Simulation summary

Task: estimate the LDA (VWN) result for a sheet of VS2.
Answer: maximum local spin moment 0.527 μB

Q: What does GGA-PBE give for YN (P-6m2)?
A: The formation enthalpy is -1.26 eV/atom.
Experiment gives YN (Fm-3m) a formation enthalpy of -71 kcal/mol (298 K).

Task: estimate the PET-OMAD-S+D3(BJ) (machine-learned potential) result for chalcopyrite magnesium silicon nitride (+2% uniaxial strain along [110]) (remark: without LO-TO splitting).
Answer: highest phonon wavenumber at q = 0 (without LO–TO splitting) 871 cm^-1
Measurements on unstrained MgSiN2 (wurtzite-derived orthorhombic, Pna21) find a highest zone-centre phonon of 1026 cm⁻¹ (powder, Raman).

Q: What does MACE-MPA-0 (machine-learned potential) give for RuCo2NiSi8 (R3m) (-3% uniaxial strain along [0001])?
A: The energy relative to the unstrained structure is 6.647 meV per atom and the uniaxial tensile stress (negative in compression) is -5.362 GPa.